First-principles data

Crystal; Symmetry; System; Theory; Debye temperature ΘD from the average sound velocity [K]; experiment
CsCl-type NiAl; -; -; DFT (r2SCAN); 542.1; -
ScGa3O6; R3, #146; cell parameters taken from Ga3AlO6; DFT (r2SCAN); 662.4; -
Cd2STe; R-3m, #166; -; DFT (PBEsol); 228.0; -
L10 ZnPt; -; -; RPBE; 277.4; -
CoPtFeMn; Pmmm, #47; -; SevenNet-l3i5 (machine-learned potential); 355.5; -
Al2PAs; P-4m2; -; DFT (PBEsol); 442.8; -
B5P2As2Sb; Imm2, #44; -; GFN1-xTB (tight binding); 682.1; -
Cd2SeTe; P-4m2, #115; -; SevenNet-0 (machine-learned potential); 140.7; -
AlGaInP3; Imm2, #44; -; PET-OMat-S (machine-learned potential); 386.8; -
Ge3Si; Cm, #8; -; GFN1-xTB (tight binding); 338.5; -
Ni; Fm-3m; -; DFT (PBEsol); 512.3; Debye temperature = 375 K (coarse-grained)
Sn6Ge5Si; Cm, #8; -; PET-OMat-S (machine-learned potential); 247.6; -
GeSnSi4N8; P1, #1; -; SevenNet-l3i5 (machine-learned potential); 716.3; -
CdSnS2; P4/mmm, #123; -; DFT (PBEsol); 278.9; -
SnPb4Te5; I4/mmm, #139; -; DFT (PBEsol); 192.6; -
BaCaHf2O6; Pmm2; -; DFT (r2SCAN); 468.4; -
Zn4SeTe3; P-4m2; -; DFT (PBEsol); 233.2; -
L10 PdZn; P4/mmm; -; DFT (PBE); 310.8; -
BAl5As6; Pmm2, #25; -; SevenNet-0 (machine-learned potential); 355.7; -
LiLaCdSb2; Pmmm; -; AM05; 230.1; -
SnC3; P-4m2; -; DFT (PBE); 682.0; -
NbTaAg2O6; R-3, #148; -; DFT (PBEsol); 423.7; -
FeSbI; Pmn21, #31; -; DFT (PBEsol); 331.2; -
CuO; P63mc; -; DFT (PBEsol); 276.7; CuO (C2/c): Debye temperature = 390 K (calorimetric, low-temperature heat capacity)
Ru; Fm-3m, #225; -; PET-OMat-S (machine-learned potential); 508.6; Ru (P63/mmc): Debye temperature = 600 K (0 K)
h-ScN; P63/mmc; started as wurtzite; MACE-MPA-0 (machine-learned potential); 646.6; ScN (Fm-3m): Debye temperature = 721 K
B5P4Sb; Imm2; -; GFN1-xTB (tight binding); 784.4; -
Co; Fd-3m, #227; -; EAM (force field); 442.3; Co (phase not stated): Debye temperature = 445 K (limit as T approaches 0 K)
cubic CsMnF3; Pm-3m; -; DFT (PBE); 324.8; -
Ge3Sn; Cm, #8; -; PET-OMat-S (machine-learned potential); 276.9; -
Sn3TiS8; R-3m, #166; -; DFT-LDA; 308.5; -
ZrHfCN; P4/mmm, #123; -; DFT (PBEsol); 627.8; -